Simulation summary

trigonal CrHf₄NbN₆ (#164), uniaxial [0001] strain of +2.4%, laterally clamped by r²SCAN+rVV10 => density of states N(E) averaged over approximately EF ± 0.4 eV 0.302 states/eV per atom, spin polarisation of the electronic states near the Fermi level -3.01 %, largest local magnetic moment (spin contribution) 2.334 Bohr magnetons
hexagonal SnC (#187) by r2SCAN meta-GGA => density of states N(E) averaged over approximately EF ± 0.2 eV 0.435 states/eV per atom, average electron speed at the Fermi level 8.306 10⁵ m/s, ΔE (vs. P63mc phase) 943.0 meV per atom
monoclinic ordered HgS₀.₅Se₀.₅ (#9) by Stillinger-Weber (force field) => mean atomic volume 27 Å³ per atom
PbBi (C2/m), +0.8% biaxial strain in the (001) plane by RPBE => density of states N(E) averaged over approximately EF ± 0.2 eV 0.543 states/eV per atom
cubic CsPbF₃ by GGA-PBE => ΔHf -2.5 eV per atom
tetragonal V₄MoAs₃ (#140) by GGA-PBE => mean atomic volume 14 Å³ per atom
sudburyite (PdSb) by GGA-PBE => mean atomic volume 21 Å³ per atom [experiment: volume 20.10 Å³/atom (diffraction)]
CsYCdSe3 (Cmcm) by PET-OMAD-S (machine-learned potential) => mean atomic volume 31 Å³ per atom [experiment: volume 30.91 Å³/atom (153 K, diffraction)]
zincblende ZnS (#216), (001) in-plane biaxial strain of +0.8% by PET-OMAD-S (machine-learned potential) => strain energy per atom 0.670 meV per atom, average in-plane stress (σxx + σyy)/2 (tensile > 0) 0.699 GPa
WZ InAs by DFT-LDA (remark: doubtful) => polycrystalline shear modulus in the Voigt-Reuss-Hill approximation 25.52 GPa, E_Hill 66.98 GPa, elastic tensor component C11 95.11 GPa, elastic tensor component C12 48.64 GPa, elastic tensor component C13 32.84 GPa, elastic tensor component C33 116.1 GPa [experiment: InAs (F-43m): shear modulus 29.5 GPa (isotropic average of measured elastic constants), Young's modulus 74 GPa]
Al₄TeSe₂S, sheet, in-plane uniaxial ε = +4%, ⊥ shortest lattice translation by PET-OMAD-S+D3(BJ) (machine-learned potential) => strain energy per atom 8.649 meV per atom, 2D uniaxial stress σ (positive in tension) 2.355 N/m
tetragonal MnCo₇ (#123) by GGA-PBEsol => ΔHf 0.1 eV per atom
InGaAsSb (R3m) by PET-OMat-S (machine-learned potential) => ΔHf -0.2 eV per atom
tetragonal NbZrO₄ (#115) by MACE-MPA-0 (machine-learned potential) => elastic tensor component C11 314.8 GPa, elastic tensor component C12 225.0 GPa, elastic tensor component C13 83.61 GPa, elastic tensor component C33 280.6 GPa, elastic tensor component C44 -36.57 GPa
trigonal ordered CdS₀.₇₅Se₀.₂₅ (#156) by DFT-LDA => calculated Eg (direct) 0.571 eV
GaAlP2 (P3m1), P3m1 order with 50% unlike pairs by GFN1-xTB (tight binding) => mean atomic volume 22 Å³ per atom
MnNi3Al2 (P4/mmm) by DFT-LDA => density of states N(E) averaged over approximately EF ± 0.2 eV 0.585 states/eV per atom, spin polarisation of the electronic states near the Fermi level -19.93 %, largest local magnetic moment (spin contribution) 3.208 Bohr magnetons
hexagonal GaB₅N₆ (#189), (112̄0) in-plane biaxial strain of -1.6% by DFT-LDA => electron effective mass 0.93 m_0
tetragonal YOI (#129) by HSE06@PBE => calculated band gap Eg 4.4 eV
PF4I (P4/nmm) by PBE+D3(BJ) => mean atomic volume 20 Å³ per atom
In3GaO6 (R3) by DFT-LDA (remark: doubtful) => harmonic average of the effective mass of holes over crystal directions 1.624 m_0
HfRuNiSi2 (I-4m2) by GGA-PBE => volumetric mass density 9.024 g/cm³, average nearest-neighbor distance ⟨dNN⟩ 2.443 Å, unit-cell parameter a 3.824 Å, length of lattice vector c 9.928 Å, Hf-site bond length averaged over the 16 nearest neighbours 3.037 Å
cubic MgZnAl₄O₈ (#216), (111) in-plane biaxial strain of +1.5% by GGA-PBEsol => electron effective mass 0.35 m_0
tetragonal Na₂Mg₅Sn₃ (#139) by WC => density of states N(E) averaged over approximately EF ± 0.2 eV 0.326 states/eV per atom
WMoSe4, sheet, +3% biaxial strain in its plane by WC => electron affinity 4.1 eV
trigonal WMo₂Te₆ (#156) by GGA-PBE (remark: doubtful: it includes the strain energy of another functional's geometry) => ΔHf -0.2 eV per atom
O3-type NaCrS₂ (#166), (0001) in-plane biaxial strain of -2% by GGA-PBEsol => magnetic moment per atom 0.8 μ_B/atom
monoclinic ordered Hf₀.₇₅Ti₀.₂₅S₂ (#10) by SevenNet-l3i5+D3(BJ) (machine-learned potential) => lowest optical-branch frequency at the BZ center (negative for an imaginary mode) 53.40 cm-1
Ga4AlAs5 (I-4m2), on the lattice of Ga4AlP5 by GGA-PBE => average nearest-neighbor distance ⟨dNN⟩ 2.383 Å, As-site bond length averaged over the 4 nearest neighbours 2.384 Å
Hf2TiC2O (I4/mmm) by SevenNet-0 (machine-learned potential) (remark: without LO-TO splitting) => top zone-centre optical mode 594 cm-1
Li2GeS3 (Cc) by DFT-LDA => mean atomic volume 19 Å³ per atom
fluorite-type PtSn2 (Fm-3m) by GGA-PBEsol => compression modulus 106 GPa